{"compound": "MoSSe", "space_group": "P-3m1", "method": "HSE06@PBE", "calculated smallest direct gap [eV]": 2.216}
{"compound": "Cs₂SeBr₆ (1 1 1)", "space_group": "#225", "system": "6.2-Å-thick slab", "method": "r2SCAN", "calculated smallest direct gap [eV]": 2.471}
{"compound": "BaScO₂I (1 0 0)", "space_group": "#63", "system": "12.1-Å-thick slab", "method": "r2SCAN+D3(BJ)-ATM", "calculated smallest direct gap [eV]": 2.260}
{"compound": "Sn₄S₅Se₃", "space_group": "#156", "system": "atomically thin sheet, layer number N = 1", "method": "PBE+D3(BJ)", "calculated smallest direct gap [eV]": 0.992, "observed": "bulk SnS1.25Se0.75 (alloy, P-3m1): optical gap = 1.71 eV (300 K, piezoreflectance)"}